At the PBEsol level, rhombohedral Ga2In2PSb3 (space group R3m) shows a theoretical electronic band gap of 0.00 eV.

At the HISS level, RuAu3 (space group P-6m2) shows a theoretical electronic band gap of 0.00 eV.

According to PBEsol+DMFT, D03 GaMn3 (space group Fm-3m) (remark: not the ground state) has a theoretical electronic band gap of 0.00 eV. When GaMn3 (tetragonal DO22, I4/mmm) is measured, the band gap is 0 eV (a metal, no gap).

According to HSE06+D3, monoclinic TiHfS4 (space group P2/m) has a theoretical electronic band gap of 1.08 eV.

According to vdW-DF-cx, tetragonal PtCuMo (space group I4mm) has a theoretical electronic band gap of 0.00 eV.

According to r²SCAN, trigonal AlZnCu4Zr2 (space group P-3m1) has a theoretical electronic band gap of 0.00 eV.

According to SCAN+rVV10, tetragonal In2CuAuSe4 (space group I-4) has a theoretical electronic band gap of 0.00 eV.

At the HSE06 level, hexagonal Co3Si (space group P6_3/mmc) (+2.4% uniaxial strain along [0001], other dimensions held) shows a theoretical electronic band gap of 0.00 eV. In experiments on unstrained Co3Si (phase not stated), the band gap is 0 eV (metallic, no gap).

At the HISS level, Ba3P2O8 (space group R-3m) (+6.75% shear strain between [1-100] and [11-20]) shows a theoretical electronic band gap of 7.87 eV.

At the GAM level, hexagonal AlRbSi (space group P-6m2) (on the lattice of CsAlSi) shows a theoretical electronic band gap of 0.23 eV.

According to HSE06, rhombohedral CuAgF6 (space group R-3) (-1.2% biaxial strain in the (11-20) plane) (remark: doubtful: two programs disagree under PBEsol) has a theoretical electronic band gap of 2.52 eV.

At the AM05 level, monoclinic Na2KPOS3 (space group Cm) shows a theoretical electronic band gap of 3.25 eV.

According to r²SCAN+D3(BJ)-ATM, Sr2RuH6 (space group Fm-3m) (+1% biaxial strain in the (001) plane) has a theoretical electronic band gap of 2.56 eV.

At the LDA level, Ba3SrTa2O9 (space group P63/m) shows a theoretical electronic band gap of 4.05 eV.

According to HSE06, tetragonal ZnAgCa4 (space group P4/mmm) has a theoretical electronic band gap of 0.00 eV.

According to BLYP, NaKHgTe (space group F-43m) has a theoretical electronic band gap of 1.47 eV.

According to HISS, tetragonal ZnAgNi2 (space group P4/mmm) (at 6 GPa) has a theoretical electronic band gap of 0.00 eV.

According to LDA, cubic TaCs3S4 (space group I-43m) (on the lattice of Tl3TaS4) has a theoretical electronic band gap of 2.33 eV.

According to r²SCAN, tetragonal zinc cyanamide (ZnCN2) (space group I-42d) (at 4 GPa) has a theoretical electronic band gap of 4.02 eV. Experiment gives ZnCN2 (I-42d) at ambient pressure a band gap of 4.32 eV (indirect gap).

According to r²SCAN, orthorhombic Cd2SnTe3 (space group Pmn2_1) has a theoretical electronic band gap of 1.53 eV.

At the r²SCANh level, orthorhombic BeRb2O2 (space group Ibam) shows a theoretical electronic band gap of 3.62 eV.

At the HISS level, TiSn2 (space group I4/mmm) shows a theoretical electronic band gap of 0.00 eV.

According to HSE06, cubic Mg6NPSb2 (space group Fm-3m) has a theoretical electronic band gap of 1.23 eV.

At the DD-RSH-CAM level, monoclinic SiSeS (space group P2/m) shows a theoretical electronic band gap of 1.40 eV.